Calculated properties

[PBEsol+D3(BJ)] Zn4STe3 in P3m1: formation energy = -0.40 eV per atom
[MACE-MPA-0 (machine-learned potential)] MoFe2Rh in I4/mmm, No. 139: bulk modulus = 195 GPa
[HSE06] Zr2AuGa in Cmmm, No. 65: transverse speed of sound in a polycrystal = 2.306 km/s, elastic Debye temperature = 287.3 K
[r2SCAN] MnPtBr6 in R-3: formation energy = -0.75 eV per atom
[r2SCAN] Cd3BeS2Te2 in R3m: formation energy = -0.66 eV per atom
[MACE-MPA-0 (machine-learned potential)] CdZn2STe2 in I-4m2, No. 119: formation energy = -0.52 eV per atom
[HSE06] ScVO4 in P2/c, No. 13, P = 3 GPa: computed band gap = 3.37 eV; vs experiment: ScVO4 (I41/amd) at ambient pressure: optical gap = 3.49 eV (77 K, lowest band of the luminescence excitation spectrum)
[r2SCAN] Ga4SiGeSe2 in I-4: electron effective mass = 0.08 electron masses